Formula; Symmetry; System; Method; Remark; Result; experimental value
cubic AlSb; -; -; GGA-PBEsol; -; "G_VRH 29.06 GPa; Hill Young's modulus EH 73.96 GPa; elastic tensor component C11 81.13 GPa; elastic tensor component C12 40.81 GPa; elastic tensor component C44 37.12 GPa"; shear modulus 32.5 GPa (isotropic average), Young's modulus 83 GPa (polycrystal, 298 K), C11 89.39 GPa (sphalerite, 300 K, ultrasonic wave propagation), C12 43.41 GPa (zinc blende, 300 K), C44 41.5 GPa (single crystal, 298 K, adiabatic)
SnSi2Ge3; I-4m2; +2% biaxial strain in the (001) plane; LDA; -; lowest Γ-point phonon frequency excluding acoustic modes (imaginary reported as negative) 67.80 1/cm; -
ZrCoBi; F-43m; -1% uniaxial strain along [001]; GGA-PBEsol; -; static dielectric constant ε0 29.0; -
WSeTe; P-3m1, No. 164; -; GW (G0W0@PBE); -; calculated band gap 0.96 eV; -
silver yttrium sulfide (AgYS2); R-3m, No. 166; -; RPBE; -; CBM effective mass 1.08 m₀; -
barium scandium tantalum oxide (Ba2ScTaO6); P4/mmm, No. 123; -; HSE; -; calculated direct band gap 2.568 eV; Ba2ScTaO6 (Fm-3m): band gap 4.66 eV (powder, diffuse reflectance)
IrCo2Al intermetallic; P4/mmm, No. 123; -; GGA-PBE; without LO-TO splitting; highest optical phonon frequency at Γ 310 1/cm; -
CoIrNi2Si8; R-3m; +2% uniaxial strain along [0001], other dimensions held; GGA-PBEsol; -; "average distance from each atom to its closest neighbor 2.340 angstrom; shortest Ni–neighbor distance in the first coordination shell 2.345 angstrom; longest center-to-vertex distance in the Ni coordination polyhedron 2.384 angstrom"; -
HfZrS2Se2; Pm, No. 6; +2.4% uniaxial strain parallel to [010]; PBE+D3(BJ); -; "energy difference ΔE with respect to the unstrained lattice 4.737 meV atom⁻¹; uniaxial stress (tension positive) 2.756 GPa"; -
W2MoO9; P-3m1; +1.5% biaxial strain in the (0001) plane, other dimensions held; HSE06@PBE; -; calculated band gap 1.90 eV; -
tin selenide (SnSe); -; isolated sheet, biaxially strained in plane by +0.75%; GGA-PBE; -; VBM depth below vacuum 4.43 eV; -
lanthanum rhenium oxide (La3Re2O10); C2/m, No. 12; -2.25% (001) biaxial strain; SevenNet-l3i5 (machine-learned potential); -; "energy difference ΔE with respect to the unstrained lattice 6.609 meV atom⁻¹; mean in-plane stress (negative in compression) -3.454 GPa"; -
lithium silver zinc germanide (Li4Ag2ZnGe); R3m, No. 160; -; r²SCAN; doubtful: it includes the strain energy of another functional's geometry; E_form -0.26 eV per atom; -
barium yttrium copper oxide (Ba2YCu3O8); P4/mmm, No. 123; -0.75% (100) biaxial strain; GGA-PBEsol; -; "DOS near EF (about ±0.4 eV) 0.511 states/eV per atom; energy difference ΔE with respect to the unstrained lattice 0.941 meV atom⁻¹; mean in-plane stress (negative in compression) -1.530 GPa"; -
wurtzite CdTe; P63mc; +2% biaxial strain in the (0001) plane; r2SCAN+rVV10; -; CBM effective mass 0.08 m₀; unstrained CdTe (cubic, F-43m): electron mass 0.096 m_e
Li4H4SeSO10; P1, No. 1; +1% uniaxial strain parallel to [100]; GGA-PBEsol; -; CBM effective mass 1.10 m₀; -